- Cu2CdTiSe4 (I-42m): r2SCAN meta-GGA (remark: without LO-TO splitting) highest phonon wavenumber at q = 0 (without LO–TO splitting) 326 1/cm
- NbIn7 (Im-3m): MACE-MPA-0 (machine-learned potential) (remark: without LO-TO splitting) highest phonon wavenumber at q = 0 (without LO–TO splitting) 133 1/cm
- ordered Ta₀.₅Nb₀.₅Se₁.₂₅Te₀.₇₅ (P3m1, #156): PBE+D3(BJ) ρ_calc 8.036 g/cm³, average nearest-neighbor distance 2.661 Å, cell parameter a 3.483 Å, c 26.07 Å, mean bond length between the Nb site and its 6 nearest neighbours 2.647 Å
- ordered In₀.₂₅Ga₀.₅Al₀.₂₅As (P4̄m2, #115): DFT (PBEsol) (remark: without LO-TO splitting) highest phonon wavenumber at q = 0 (without LO–TO splitting) 365 1/cm
- Nb₃Al₄ZrN₈ (R3m, #160), at 10 GPa: DFT-LDA cell parameter a 2.882 Å, c 60.77 Å, ρ_calc 6.725 g/cm³, average nearest-neighbor distance 2.047 Å, mean bond length between the Al site and its 6 nearest neighbours 1.999 Å
- CuPt-ordered Ga₀.₅Al₀.₅As, at 2 GPa: PBE0@PBE calculated band-gap energy 2.42 eV
- rock-salt zirconium(IV) carbide (Fm3̄m, #225), uniaxial [001] strain of +3%: DFT-LDA mean atomic volume 12.7 Å^3/atom; vs expt.: unstrained ZrC (Fm-3m): volume = 12.98 Å³/atom (298 K, diffraction)
- MnP-type chromium(III) phosphide: DFT (PBE) density of states within about 0.2 eV of the Fermi energy 0.803 states/eV per atom
- Zr3Si3N8 (R3): PET-OMat-S (machine-learned potential) elastic constant C44 80.95 GPa, Poisson's ratio from the Hill-averaged bulk and shear moduli 0.287, polycrystalline longitudinal elastic wave velocity vl 7.309 km s⁻¹, shear sound speed (polycrystalline) 3.995 km s⁻¹, θD from the mean sound velocity 578.6 K
- FeTiLa₂O₆ (Amm2, #38): DFT (PBE) mean atomic volume 20.3 Å^3/atom
- Ti₃Si₃N₈ (P6̄, #174): PET-OMAD-S+D3(BJ) (machine-learned potential) elastic constant C44 44.02 GPa, Poisson's ratio from the Hill-averaged bulk and shear moduli 0.377, polycrystalline longitudinal elastic wave velocity vl 8.401 km s⁻¹, shear sound speed (polycrystalline) 3.733 km s⁻¹, θD from the mean sound velocity 550.1 K
- ordered Si₀.₇₅Ge₀.₂₅O₂ (C2, #5), [010], [001] shear strain component = +1.12%: DFT (PBEsol) directional harmonic mean hole mass ⟨1/mh*⟩⁻¹ 2.401 m_e, ΔE vs. the undeformed cell 0.319 meV atom⁻¹, shear stress τ 0.627 GPa
- alpha-manganous sulfide, at 3 GPa: DFT (PBE) (remark: not the ground state) cell parameter a 5.012 Å, ρ_calc 4.589 g/cm³, average nearest-neighbor distance 2.506 Å, shortest center-to-vertex distance in the Mn coordination polyhedron 2.506 Å, maximum first-shell Mn–neighbour separation r_max 2.506 Å, change in cell volume -4.441 %; vs expt.: MnS (Fm-3m) at ambient pressure: density = 3990 kg/m³ (298 K); MnS (rock salt, Fm-3m) at ambient pressure: a = 5.223 Å (298 K, X-ray diffraction)
- Al₆PtCo (P6̄m2, #187): PET-OMat-S (machine-learned potential) (remark: without LO-TO splitting) highest phonon wavenumber at q = 0 (without LO–TO splitting) 399 1/cm
- SnPbSi2O8 (Pmmm): SevenNet-l3i5 (machine-learned potential) mean atomic volume 10.9 Å^3/atom
- Fe₄Cr (C2/m, #12): MACE-MPA-0 (machine-learned potential) E_form 0.03 eV per atom
- Sr₂GaTaO₆ (strontium gallium tantalate) (I4/m, #87), uniaxial [001] strain of -2%: DFT (PBEsol) mean atomic volume 12.1 Å^3/atom; vs expt.: unstrained Sr2GaTaO6 (I4/m): volume = 12.27 Å³/atom (298 K, diffraction)
- TaTi₂CrC₄ (Cmmm, #65), uniaxial [001] strain of -1%: DFT (PBE) cell parameter a 6.097 Å, b-axis length 8.647 Å, c 3.042 Å, ρ_calc 7.801 g/cm³, average nearest-neighbor distance 2.138 Å, shortest center-to-vertex distance in the Cr coordination polyhedron 2.114 Å
- Be₂C (diberyllium carbide) (Fm3̄m, #225): DFT (PBEsol) conduction-band effective mass 0.30 m_e
- CdSnSe₂, 2D form: DFT (PBEsol) (remark: doubtful: it includes the strain energy of another functional's geometry) E_form -0.28 eV per atom
- TiSSe, 2D form, with the lattice vectors of MoSSe: DFT (PBE) density of states within about 0.2 eV of the Fermi energy 0.411 states/eV per atom
- ordered ZnS₀.₅Se₀.₅ (P3m1, #156), biaxially strained by +2% in the (112̄0) plane: r2SCAN meta-GGA strain component in the direction normal to (112̄0) -1.467 %
- ScGe₂SbS₅, 2D form: TPSS (remark: doubtful) ionization potential (IP) 6.50 eV
- Mn4SeTe3 (P-6m2): r2SCAN meta-GGA (remark: not the ground state) magnetization M 2.12 Bohr magnetons per atom